Computed values

Within r²SCAN + SOC, p-type conduction in orthorhombic CuGeON in #26 (remark: The undoped crystal's own electrons and holes change the coefficient by 10 μV/K or more up to 10¹⁸ per cm³ at 900 K, and the second set's often at heavier doping and lower temperature too. Those values hang on the gap, and on giving electrons and holes the same relaxation time. r2SCAN usually makes a gap too narrow. HSE06 gives these bands a gap of 2.30 eV) is found to have a thermoelectric power (TEP) at 600 K with doping of 1e+18 per cubic centimetre of 654 μV K⁻¹, a thermoelectric power (TEP) at 600 K with doping of 1e+19 per cubic centimetre of 456 μV K⁻¹, a thermoelectric power (TEP) at 600 K with doping of 1e+20 per cubic centimetre of 259 μV K⁻¹ and a thermoelectric power (TEP) at 600 K with doping of 1e+21 per cubic centimetre of 85 μV K⁻¹.
Within r²SCAN+rVV10 and r²SCAN, tetragonal CuAlGeTe$_{4}$ in #82 is found to have a stiffness matrix element C$_{16}$ of 0.0 GPa.
Within DFT-r2SCAN, cubic Mg$_{2}$FeH$_{6}$ in #225 is found to have an E$_{f}$ of -0.32 eV/atom. In experiments on Mg2FeH6 (Fm-3m), the formation enthalpy is -232 kJ/mol, or -0.267 eV per atom (from the van 't Hoff equation).
orthorhombic Ti$_{2}$VSi$_{6}$ in #21 was studied in DFT-r2SCAN, where its SC transition temperature (mu star = 0.10) equals 0.00 K and its SC transition temperature (mu star = 0.16) equals 0.00 K.